DFT results

orthorhombic Ba2SiO4 [Pnma], on the r2SCAN structure by CAM-B3LYP => calculated minimum direct band gap 9.71 eV
fangite (Tl3AsS4) by MS2 => calculated minimum direct band gap 1.93 eV [lab value: band gap 1.8 eV]
marcasite FeTe2 [Pnnm] by r2SCANh => calculated minimum direct band gap 1.59 eV
orthorhombic SiS2 [Ibam] by r2SCANh => calculated minimum direct band gap 4.33 eV
α-MgH2 [P42/mnm], on the r2SCAN structure by HISS => calculated minimum direct band gap 6.48 eV
chalcopyrite LiGaTe2, structure relaxed with r2SCAN+rVV10 by r2SCANh => calculated minimum direct band gap 2.76 eV [lab value: band gap 2.41 eV (chalcopyrite, single crystal, 298 K)]
monoclinic NaSbS2 [C2/c] by hybrid DFT (HSE06) => calculated minimum direct band gap 1.69 eV [lab value: NaSbS2 (alloy, Fm-3m): smallest direct gap 2.0 eV (film, optical absorption)]
AgTe [Pnma] by r2SCAN0 => calculated minimum direct band gap 1.66 eV [lab value: band gap 0.73 eV (orthorhombic)]
TlPbI3 [Cmcm], structure relaxed with r2SCAN+rVV10 by mTASK => calculated minimum direct band gap 3.73 eV [lab value: band gap 2.25 eV (single crystal)]
BaAg2SnS4 [I222], geometry optimized with r2SCAN by HISS => calculated minimum direct band gap 2.31 eV
BaTe4O9 [C2/c] by PBE0 => calculated minimum direct band gap 5.23 eV
zinc-blende CdSe [F-43m] by DFT (PBEsol) => calculated minimum direct band gap 0.48 eV [lab value: band gap 1.7 eV (zincblende, 300 K)]
CsCdAuS2 [Cmme], on the r2SCAN+rVV10 structure by r2SCANh => calculated minimum direct band gap 3.38 eV
Na2Ti3O7 [P21/m], on the r2SCAN structure by CAM-B3LYP => calculated minimum direct band gap 7.99 eV [lab value: optical gap 3.7 eV (pristine, undoped, UV-vis diffuse reflectance)]
NaInSe2 [R-3m] by BEEF-vdW => calculated minimum direct band gap 1.11 eV
rocksalt RbH by PBE0 => calculated minimum direct band gap 4.62 eV [lab value: optical gap 4.91 eV (at an unstated temperature, by optical transmission)]